{"compound": "MgCdGe₂Bi₃As", "space_group": "P1, #1", "method": "LDA", "mean atomic volume [Å3/atom]": 30.4}
{"compound": "NbNi", "space_group": "P2₁/m, #11", "method": "r2SCAN", "mean atomic volume [Å3/atom]": 14.1}
{"compound": "Hg5S2Se2Te", "space_group": "R3m", "method": "HSE06", "mean atomic volume [Å3/atom]": 29.2}
{"compound": "magnesium oxide (MgO)", "space_group": "P4₂/mnm, #136", "system": "ε_[110] = -1.5%, uniaxial", "expt.": "unstrained MgO (Fm-3m): volume 9.28 Å³/atom (77 K, diffraction)", "method": "rigid-ion Morse (force field)", "mean atomic volume [Å3/atom]": 12.5}